1. ScAlN2 (P4/mmm), -0.8% biaxial strain in the (100) plane: GW (G₀W₀@PBEsol) calculated band gap 1.7 eV
2. Na$_{3}$LiBrCl$_{3}$ (Ima2): HSE06@PBE calculated band gap 5.4 eV
3. HfZrO4 (P-4m2), +2.25% shear strain between [110] and [001]: HSE06@PBE calculated band gap 6.3 eV
4. stishovite (SiO$_{2}$): HSE06 hybrid DFT calculated band gap 7.5 eV [measured: optical gap 8.75 eV (single crystal, 290 K, optical absorption threshold)]
5. SnWO$_{5}$ (Pmc2$_{1}$), +2% biaxial strain in the (100) plane: HSE06 hybrid DFT calculated band gap 3.7 eV
6. AlAs: DFT-LDA calculated band gap 1.4 eV [measured: band gap 2.16 eV (cubic, indirect)]
7. GaTe, 2D slab: PBE+SOC calculated band gap 1.4 eV
8. Pt$_{2}$Ru$_{2}$GeSi$_{3}$ (Pm), -3% biaxial strain in the (001) plane: r2SCAN meta-GGA (remark: doubtful: the gap is so narrow that the bands may be crossed or inverted) calculated band gap 0.1 eV
9. ZnSnO$_{3}$ (R32), -1.2% biaxial strain in the (0001) plane: HSE06@PBE calculated band gap 2.8 eV [measured: ZnSnO3 (phase not stated): band gap 3.5 eV (1e+20 carriers per cm³)]
10. rutile SnO2 (P42/mnm), +2% biaxial strain in the (001) plane: HSE06@PBE calculated band gap 2.8 eV [measured: unstrained SnO2 (rutile, P42/mnm): band gap 3.5 eV]
11. LiNbS3 (R-3), +0.75% uniaxial strain along [1-100]: GGA-PBEsol calculated band gap 0.9 eV
12. ordered Ga$_{0.5}$Al$_{0.5}$N (P3m1), -0.5% biaxial strain in the (0001) plane: GW (G₀W₀@PBE) calculated band gap 4.2 eV